Computed values

r2SCAN+D4 predicts that Zr5As2Te4 in C2/m has a bulk modulus of 77 GPa.

r2SCAN+U predicts that Cu8CoAl15O32 in C2/m has a bulk modulus of 206 GPa.

the study of doping limits (r2SCAN, against HSE06's band edges) gives NdZnSbO in P4/nmm a n-type doping limit below the conduction-band bottom of 0.32 eV and a p-type doping limit above the valence-band top of -0.98 eV.

r²SCAN gives cubic Na2S a calculated band gap of 3.13 eV.

r2SCAN+rVV10 predicts that In5Bi3 in I4/mcm has a formation energy of 0.02 eV/atom.

the study of a defect (r2SCAN, against HSE06's band edges) predicts that Co at an interstitial site in NaBaSn in Imm2 has a defect's formation energy in mid-gap, under the growth that favours it of 1.45 eV and an interstitial's formation energy in mid-gap, from its element of 1.45 eV.

r2SCAN+rVV10 gives a neutral Se vacancy in AgInTeSe in I212121 a change of the net moment by a vacancy of 0.00 μB.

HSE06, on the structure from r2SCAN+U predicts that Sr7Cu16FeO24 in Cm has an electronic permittivity of 4.67.

r²SCAN gives Tm2S3 (10-1) in P21/m a surface energy of 0.77 J/m2.

r²SCAN gives Mg3In2Se6 in R3 a bulk modulus of 33 GPa.

r2SCAN+rVV10 predicts that the (10-14) surface of SrGaSn in P63/mmc has a surface energy of 0.70 J/m2.

HSE gives Be7NiAl8Si8N24 in P1 a calculated band gap of 3.55 eV.

r²SCAN gives hexagonal V2N a calculated band gap of 0.00 eV.

HSE gives CaSe2O6 in P21/c a magnetic moment of 0.00 μB/atom.

r²SCAN predicts that Ti3Ga2C2 in P-3m1 has a volume of 13.5 Å³/atom.

r²SCAN gives HfZr2N3 in P-3m1 a bulk modulus of 268 GPa.

r²SCAN gives BaInP in Pnma a bulk modulus of 30 GPa.

HSE06, as a correction to r2SCAN+rVV10 predicts that the (001) surface of TbO(OH) in P21/m (remark: 4f levels left out) has an ionisation energy by HSE06 of 5.59 eV and an electron affinity by HSE06 of 0.02 eV.

r2SCAN+rVV10 predicts that ThTe2Br2 in C2/m has a volume of 35.3 Å³/atom.

a hybrid's calculation of manganese's light (HSE06 ΔSCF on r2SCAN+U's structure, scaled to measurement) predicts that wurtzite ZnS in P63mc has an energy of Mn²⁺'s emission of 2.133 eV.

r2SCAN+rVV10 gives Cs2BeF4 in Pnma a volume of 18.5 Å³/atom.

HSE06+D3 gives BaSnS3 in Pnma a formation energy of -1.39 eV/atom.

r²SCAN predicts that KGe3As3 in Pnma has an electronic permittivity by r2SCAN of 9.02.

r2SCAN+rVV10 gives La4Rh3 in I-43d a bulk modulus of 65 GPa.